Simulation summary

We ran r2SCAN+rVV10 on the (110) surface of rock-salt NaBr (Fm-3m) (ending in half a plane of NaBr over NaBr, from the bulk band edges) and found that its electron affinity is 1.6 eV. In experiments on NaBr (Fm-3m), the electron affinity is 0.4 eV (experimental parameter quoted from the review by Poole et al.).
We ran hybrid DFT (HSE06) on the (10-14) surface of layered LiRhO2 (R-3m) (ending in LiRhO2 over LiRhO2, from the bulk band edges) and found that its electron affinity is 1.9 eV.
We ran hybrid DFT (HSE06) on the (110) surface of PbTeO3 (P41) (ending in half a plane of Pb2Te2 over O, from the bulk band edges) and found that its electron affinity is 1.9 eV.
We ran DFT (r2SCAN) on a Bi<sub>4</sub>Nb<sub>2</sub>O<sub>11</sub>(101) slab (P-1, #2) (2 O (out of BiO<sub>2</sub>) termination above Bi (out of BiO<sub>2</sub>) and Bi, from the bulk band edges) and found that its electron affinity is 3.0 eV.
When a SrLa<sub>3</sub>MgAlO<sub>8</sub>(110) slab (Amm2, #38) (SrLa<sub>3</sub>MgAlO<sub>8</sub> termination above SrLa<sub>3</sub>MgAlO<sub>8</sub>, from the bulk band edges) is calculated with hybrid DFT (HSE06), the electron affinity is 0.9 eV.
We ran hybrid DFT (HSE06) on a Mg<sub>2</sub>NiTa<sub>2</sub>O<sub>8</sub>(110) slab (C2/c, #15) (O termination above O, from the bulk band edges) and found that its electron affinity is 2.9 eV.
When an AgCoPO<sub>4</sub>(011) slab (P-1, #2) (O termination above O and AgCoP, from the bulk band edges) is calculated with hybrid DFT (HSE06), the electron affinity is 3.3 eV.
When a defect chalcopyrite zinc gallium selenide(100) slab (half a plane of Se termination above ZnGa<sub>2</sub>, from the bulk band edges) is calculated with DFT (r2SCAN), the electron affinity is 4.6 eV.
When the (001) surface of Sm3OsO7 (Cmcm) (ending in Sm2O3 over 2 O, from the bulk band edges) is calculated with DFT (r2SCAN) (remark: 4f levels left out), the electron affinity is 2.4 eV.
When a BaCuTe<sub>2</sub>O<sub>7</sub>(010) slab (Ama2, #40) (half a plane of O termination above O, from the bulk band edges) is calculated with hybrid DFT (HSE06), the electron affinity is 5.1 eV.
We ran hybrid DFT (HSE06) on an AgZn<sub>2</sub>GaS<sub>4</sub>(001) slab (I-42m, #121) (half a plane of Zn termination above 2 S, from the bulk band edges) and found that its electron affinity is 3.5 eV.
When a BeZnSi<sub>2</sub>As<sub>4</sub>(101) slab (I-4, #82) (half a plane of As termination above Be, from the bulk band edges) is calculated with hybrid DFT (HSE06), the electron affinity is 3.8 eV.
When a CrSiF<sub>6</sub>(010) slab (P-1, #2) (F termination above 2 F, from the bulk band edges) is calculated with r2SCAN+U, the electron affinity is 4.2 eV.
When a Ba<sub>5</sub>Ti<sub>2</sub>N<sub>6</sub>(100) slab (P-1, #2) (Ba termination above Ba, from the bulk band edges) is calculated with DFT (r2SCAN), the electron affinity is 0.0 eV.
When the (012) surface of C7H6NNaO3S2 (P212121) (ending in H over H, H and NaHOS, from the bulk band edges) is calculated with r2SCAN+rVV10, the electron affinity is 3.1 eV.
We ran hybrid DFT (HSE06) on a BaCuP<sub>2</sub>O<sub>7</sub>(001) slab (P-1, #2) (BaO termination above PO<sub>2</sub>, from the bulk band edges) and found that its electron affinity is 2.7 eV.
We ran DFT (r2SCAN) on the (211) surface of YCu7O12 (Im-3) (ending in O over 2 Cu (out of YCu3) and O, from the bulk band edges) and found that its electron affinity is 6.1 eV.
We ran hybrid DFT (HSE06) on the (10-11) surface of Ba3BiN (P63/mmc) (ending in half a plane of N over 2 Ba, from the bulk band edges) and found that its electron affinity is 1.1 eV.
When a weberite-type La<sub>3</sub>TaO<sub>7</sub>(001) slab (La<sub>2</sub>O<sub>3</sub> termination above 2 O, from the bulk band edges) is calculated with hybrid DFT (HSE06), the electron affinity is -0.1 eV.
When a (21-30)-oriented surface of gallium nitride (GaN) (GaN termination above GaN, from the bulk band edges) is calculated with hybrid DFT (HSE06), the electron affinity is 3.2 eV. Measurements on GaN (wurtzite, P63mc) find an electron affinity of 4.1 eV (298 K).
We ran DFT (r2SCAN) on an Ag<sub>3</sub>SbF<sub>12</sub>(001) slab (P-1, #2) (F termination above 2 F, from the bulk band edges) and found that its electron affinity is 8.2 eV.
We ran DFT (r2SCAN) on an In<sub>2</sub>IrO<sub>6</sub>(110) slab (P4<sub>2</sub>/mnm, #136) (O termination above 2 O, from the bulk band edges) and found that its electron affinity is 6.5 eV.
When an ordered AlSb<sub>0.5</sub>P<sub>0.5</sub>(101) slab (I-42d, #122) (half a plane of Al termination above Sb, from the bulk band edges) is calculated with r2SCAN+rVV10, the electron affinity is 3.9 eV.
We ran hybrid DFT (HSE06) on the (001) surface of NaAgF4 (I4/mcm) (ending in half a plane of Na over 2 F, from the bulk band edges) and found that its electron affinity is 4.4 eV.
We ran r2SCAN+U on a MnGe(BO<sub>3</sub>)<sub>2</sub>(0001) slab (R-3, #148) (half a plane of Mn termination above BO<sub>3</sub>, from the bulk band edges) and found that its electron affinity is 0.8 eV.
We ran r2SCAN+rVV10 on a Sc<sub>2</sub>GeTe<sub>4</sub>(20-1) slab (C2/m, #12) (Te termination above Sc, from the bulk band edges) and found that its electron affinity is 4.5 eV.
We ran hybrid DFT (HSE06) on the (132) surface of Ga2AlN3 (Imm2) (ending in Ga2AlN3 over Ga2AlN3, from the bulk band edges) and found that its electron affinity is 2.9 eV.
We ran DFT (r2SCAN) on a (110)-oriented surface of zinc sulfate (ZnSO<sub>4</sub>) (Pnma, #62) (O termination above O, from the bulk band edges) and found that its electron affinity is 3.6 eV.
We ran r2SCAN+U on the (110) surface of MnSO4 (Cmcm) (ending in O over S and 2 O, from the bulk band edges) and found that its electron affinity is 4.5 eV.
When a Sc<sub>6</sub>IrO<sub>12</sub>(11-20) slab (R-3, #148) (Sc termination above O, from the bulk band edges) is calculated with DFT (r2SCAN), the electron affinity is 3.8 eV.
When the (100) surface of MnPt3O6 (Cmmm) (ending in half a plane of O over half a plane of Pt, half a plane of O and MnPtO2, from the bulk band edges) is calculated with hybrid DFT (HSE06), the electron affinity is 5.0 eV.
When a Ca<sub>2</sub>MgSb<sub>2</sub>(010) slab (Cmc2<sub>1</sub>, #36) (Ca termination above Sb, from the bulk band edges) is calculated with hybrid DFT (HSE06), the electron affinity is 2.6 eV.